First-principles data

Calculations on cubic CaHe2TiF6 [Fm-3m] with HSE06+BSE yield a binding energy of the lowest direct exciton of 3.688 eV, an energy of the lowest bright exciton of 4.673 eV and a refractive index at 589 nm with excitons of 1.565.

With PET-OMAD-S (machine-learned potential), we obtain for tetragonal CuHg2BS4 [I-4] a bulk modulus of 81 GPa.

Calculations on tetragonal LiScPd2 [P4/mmm] with WC yield a density of states within about 0.4 eV of the Fermi level of 0.364 states/eV per atom.

Calculations on rhombohedral Zn6HgSe3Te4 [R3m] with Stillinger-Weber (force field) yield an elastic constant C44 of 21.64 GPa, a Poisson's ratio (Hill average) of 0.331, a longitudinal speed of sound in a polycrystal of 4.067 km/s, a transverse speed of sound in a polycrystal of 2.046 km/s and an elastic Debye temperature of 229.1 K.

Calculations on tetragonal aluminium monoxycarbide [P-4m2] with HSE06 hybrid DFT yield a calculated band gap of 1.95 eV.

Calculations on tetragonal TaIrNiZn [I-4m2] with DFT (PBEsol) (remark: without LO-TO splitting) yield a highest zone-center phonon of 222 cm⁻¹.

Calculations on CrMo [Fd-3m] with DFT-LDA yield a formation energy of 0.09 eV per atom.

Calculations on MoSi2-type Ti2Pd (+0.75% biaxial strain in the (110) plane) with r2SCAN meta-GGA yield a density of states within about 0.2 eV of the Fermi level of 0.595 states/eV per atom, a mean Fermi velocity of 4.383 10⁵ m/s, an energy relative to the unstrained cell of 1.265 meV/atom and a mean in-plane stress, positive in tension of 1.661 GPa.

With HSE06 hybrid DFT, we obtain for Ag2In2SeSTe2 [C2] a density of 5.586 g/cm³, a mean distance to the nearest neighbour of 2.613 Å, a lattice constant a of 13.63 Å, a lattice constant b of 6.374 Å, a lattice constant c of 6.216 Å and a β of the conventional cell of 116.6 °.

With SevenNet-0 (machine-learned potential), we obtain for tetragonal Hf4GaP [I422] a formation energy of -0.69 eV per atom.

With PET-OMat-S (machine-learned potential), we obtain for tetragonal TaNi [P4/nmm] a volume of 14.5 Å³ per atom.

With AFQMC, we obtain for Ca2BeN2 [I4/mmm] a cohesive energy of 4.437 eV/atom.

With DFT (PBEsol), we obtain for tetragonal AuGeP2 [I-42d] a formation energy of -0.01 eV per atom.

With HISS, we obtain for tetragonal W2NiSi [P4/mmm] a calculated band gap of 0.00 eV.

In experiments on MoNi3 (Pmmn), the volume is 11.90 Å³/atom (diffraction). With rSCAN, we obtain for orthorhombic MoNi3 [Pmmm] a volume of 11.6 Å³ per atom.

Calculations on ZnCdSe2 [P3m1] (2 + 2 superlattice) with DFT (PBEsol) yield a volume of 25.2 Å³ per atom.

Calculations on rhombohedral Be3CdZn3Te7 [R3m] with r2SCAN+D3(BJ)-ATM yield a volume of 26.5 Å³ per atom.

With PET-OMat-S (machine-learned potential), we obtain for cubic tetranickel nitride a lowest optical phonon at the zone centre (negative if imaginary) of 116.2 cm⁻¹.

Calculations on rhombohedral PdSnTe2 [R-3m] with DFT-LDA yield a density of states within about 0.2 eV of the Fermi level of 0.541 states/eV per atom and a mean Fermi velocity of 8.496 10⁵ m/s.

In experiments on unstrained MgSe (zinc blende, F-43m), the band gap is 4.05 eV (300 K). With MS-PBEl, we obtain for rhombohedral magnesium selenide [R3m] (+1.6% uniaxial strain along [1-100], other dimensions held) a calculated band gap of 3.35 eV.

With r2SCAN+SOC, we obtain for Ta2Nb2Pt [Cm] a volume of 17.4 Å³ per atom.

With r2SCAN+rVV10, we obtain for trigonal Sn3Ge2S10 [P-3m1] (-2.4% biaxial strain in the (0001) plane) a lattice constant a of 3.479 Å, a lattice constant c of 30.17 Å, a density of 4.316 g/cm³, a mean distance to the nearest neighbour of 2.485 Å, a shortest distance from S to its first shell of neighbours of 2.428 Å and a longest distance from S to its first shell of neighbours of 2.523 Å.

Calculations on cubic LiMoOsAl [F-43m] with r2SCAN meta-GGA yield a density of states within about 0.2 eV of the Fermi level of 0.101 states/eV per atom.

Calculations on MnGa2 [P6/mmm] with HISS yield a calculated band gap of 0.00 eV.

Calculations on tetragonal Ca2PtPd [P4/mmm] with HSE06 hybrid DFT yield a volume of 21.4 Å³ per atom.

With rVV10, we obtain for monoclinic zinc gallium sulfide [C2/m] a mean distance from the Zn site to its 6 nearest neighbours of 2.517 Å.

Calculations on tetragonal Ag2AlBS4 [I-4] (+0.75% biaxial strain in the (001) plane) with DFT (PBEsol) (remark: without LO-TO splitting) yield a highest zone-center phonon of 613 cm⁻¹.

With r2SCAN meta-GGA, we obtain for rhombohedral Mg2Cd3S2Se3 [R3m] a volume of 26.4 Å³ per atom.

With r2SCAN meta-GGA, we obtain for monoclinic KInGe2O6 [C2/c] a mean distance from Ge to its 4 nearest neighbours of 1.759 Å.

With LAK, we obtain for tetragonal CaPt2GaSi [I4mm] a volume of 18.5 Å³ per atom.

With HSE06 hybrid DFT, we obtain for AgCuHgSiSe4 [I-4] a calculated band gap of 0.84 eV.

With SevenNet-0+D3(BJ) (machine-learned potential), we obtain for monoclinic InGa3TeSe2S [Cm] a formation energy of -0.51 eV per atom.